Calculated properties

We ran EAM (force field) on AgCo (P4/nmm) and found that its volume is 14.2 Å³ per atom.
When MgO8SnZn6 (Cm) is calculated with r2SCAN, the volume is 12.6 Å³ per atom.
When fcc Ca is calculated with PBE, the volume is 42.2 Å³ per atom. In experiments on it, the volume is 43.63 Å³/atom (299 K, diffraction).
We ran LDA on GeSb2Se4 (R3m) and found that its volume is 24.4 Å³ per atom.